DFT results

Q: What does PBEsol give for LiZnB2 (space group P-6m2, no. 187) (remark: doubtful: it includes the strain energy of another functional's geometry)?
A: The formation energy from the elements is 0.15 eV atom⁻¹.

Q: What does HSE06 give for AlNbO4 (space group P-4m2, no. 115)?
A: The computed lowest direct band-gap energy E_dir is 3.601 eV.

Q: What does r²SCAN give for MoGe (space group P213, no. 198) (+1% equibiaxial strain in (001))?
A: The computed band gap Eg is 0.00 eV.

Task: estimate the PBEsol result for GeSiCSn (space group R3m, no. 160) (uniaxial [0001] strain of +2%, laterally clamped).
Answer: density of states N(E) averaged over approximately EF ± 0.2 eV 0.064 states/eV per atom, ΔE vs. the undeformed cell 4.809 meV/atom and longitudinal stress in uniaxial tension (+) or compression (−) 4.176 GPa

Task: estimate the GFN1-xTB (tight binding) result for Sn2GeSi (space group Pmm2, no. 25) (+2% equibiaxial strain in (001)).
Answer: atomic volume 27.9 Å³ per atom

Task: estimate the PBEsol result for Hg2SeTe (space group R3m, no. 160).
Answer: bulk modulus B0 46 GPa

Measurements on unstrained BaTiO3 (P4mm) find an electron mass of 6.5 m_e.
Task: estimate the rev-vdW-DF2 result for cubic BaTiO3 (uniaxially strained by +1% along [110]).
Answer: effective mass of electrons 0.57 m0

Task: estimate the MACE-MPA-0+D3(BJ) (machine-learned potential) result for AgBiPI (space group R3m, no. 160).
Answer: Hill shear modulus 8.76 GPa, aggregate Young's modulus Y (VRH) 24.57 GPa, C11 61.99 GPa, C12 32.31 GPa, C13 34.59 GPa and C33 52.47 GPa

Q: What does PBE give for Ga3Al (space group I4/mmm, no. 139) (at 8 GPa) (remark: without LO-TO splitting)?
A: The highest phonon wavenumber at q = 0 (without LO–TO splitting) is 244 cm⁻¹.

Q: What does PBEsol give for Li2FeO3 (space group C2/m, no. 12) (-1% equibiaxial strain in (001))?
A: The computed band gap Eg is 0.00 eV.

Q: What does PET-OMat-S (machine-learned potential) give for Cu6GaBi (space group Pmm2, no. 25)?
A: The Hill shear modulus is 20.82 GPa, the aggregate Young's modulus Y (VRH) is 58.23 GPa, the ν (Hill average) is 0.398, the speed of sound (longitudinal, polycrystalline) is 3.607 km s⁻¹, the aggregate shear-wave velocity VS is 1.485 km s⁻¹ and the ΘD (elastic) is 205.1 K.

When LiCl (Fm-3m) is measured, the highest zone-centre phonon is 201 cm⁻¹ (film, far-infrared transmission).
Q: What does PBEsol give for rock-salt LiCl (space group Fm-3m, no. 225) (+1% equibiaxial strain in (110)) (remark: without LO-TO splitting)?
A: The highest phonon wavenumber at q = 0 (without LO–TO splitting) is 205 cm⁻¹.

Q: What does LDA give for Rb2GeSe3 (space group C2/m, no. 12) (ε_biax = +3% in the (001) plane, all other strains zero)?
A: The effective mass of electrons is 0.92 m0.

Task: estimate the LDA result for MnZnTiO4 (space group Imma, no. 74) (uniaxial [001] strain of +1.5%, laterally clamped).
Answer: density of states N(E) averaged over approximately EF ± 0.4 eV 0.302 states/eV per atom, spin polarization around the Fermi energy 44.49 % and highest spin moment of any atom 4.477 μ_B

Q: What does PET-MAD-S 1.6+D3(BJ) (machine-learned potential) give for MgZnO2 (space group P-4m2, no. 115) (+1.2% equibiaxial strain in (100))?
A: The ΔE vs. the undeformed cell is 2.370 meV/atom and the avg. in-plane stress (+ = tension) is 2.754 GPa.

Q: What does LDA give for GeSi5N8 (space group I-4, no. 82) (+1% equibiaxial strain in (110))?
A: The computed lowest direct band-gap energy E_dir is 3.659 eV.

In experiments on TiFe (Pm-3m), the volume is 13.18 Å³/atom (diffraction).
Q: What does MACE-MPA-0 (machine-learned potential) give for TiFe (space group Pm-3m)?
A: The atomic volume is 12.9 Å³ per atom.

Task: estimate the HSE06@PBE result for Ge5SiN8 (space group I-4, no. 82) (-3% equibiaxial strain in (100)).
Answer: computed band gap Eg 3.85 eV

Task: estimate the LDA result for Sn2ZrTiO6 (space group P4mm, no. 99).
Answer: hole conductivity effective mass (directional harmonic mean) 0.454 m0

Task: estimate the HSE06 result for AlLuO3 (space group P3m1).
Answer: computed band gap Eg 4.79 eV

Task: estimate the PBE result for antifluorite Na2O (+2.4% equibiaxial strain in (110)) (remark: without LO-TO splitting).
Answer: highest phonon wavenumber at q = 0 (without LO–TO splitting) 270 cm⁻¹

Q: What does PBEsol give for AlB2P2As (space group Imm2, no. 44) (uniaxially strained by -2% along [010])?
A: The atomic volume is 14.7 Å³ per atom.

Q: What does PBE+D3(BJ) give for TaW2MoSe8 (space group Pmm2, no. 25) (ε_biax = +2% in the (010) plane, all other strains zero)?
A: The ΔE vs. the undeformed cell is 10.84 meV/atom and the avg. in-plane stress (+ = tension) is 4.201 GPa.

Q: What does PET-MAD-S 1.6 (machine-learned potential) give for HgZnSeTe (space group P3m1, no. 156)?
A: The formation energy from the elements is -0.45 eV atom⁻¹.